When RuCo2NiSi8 in C2/m (at 9 GPa) is calculated with GFN1-xTB (tight binding), the mean atomic volume is 13.8 Å^3/atom.
When rhombohedral Cd2GaIn3O8 in R-3m is calculated with PBEsol, the mean atomic volume is 13.3 Å^3/atom.
When zinc-blende ZnSe in F-43m is calculated with PBE, the mean atomic volume is 23.7 Å^3/atom. Measurements on it find a volume of 22.55 Å³/atom (diffraction).
We ran PBE on a 2D sheet of ZrSnSe4 (uniaxial strain of +1.2% in the sheet plane, transverse to the shortest primitive vector) and found that its lattice parameter a is 3.776 Å, its b lattice parameter is 6.857 Å, its mean nearest-neighbour (NN) spacing is 2.714 Å, its vertical distance between the top and bottom atoms is 3.192 Å, its smallest first-neighbour distance of tin is 2.725 Å and its distance from tin to the furthest atom in its first coordination sphere is 2.831 Å.